Within MACE-MPA-0 (machine-learned potential), MgZnO2 [Pm] is found to have a volume of 12.2 Å^3/atom.

BaCu4As2 [R-3m] (-0.8% biaxial strain in the (0001) plane) was studied in r2SCAN, where its volume equals 17.7 Å^3/atom. When unstrained BaCu4As2 (R-3m) is measured, the volume is 18.09 Å³/atom (diffraction).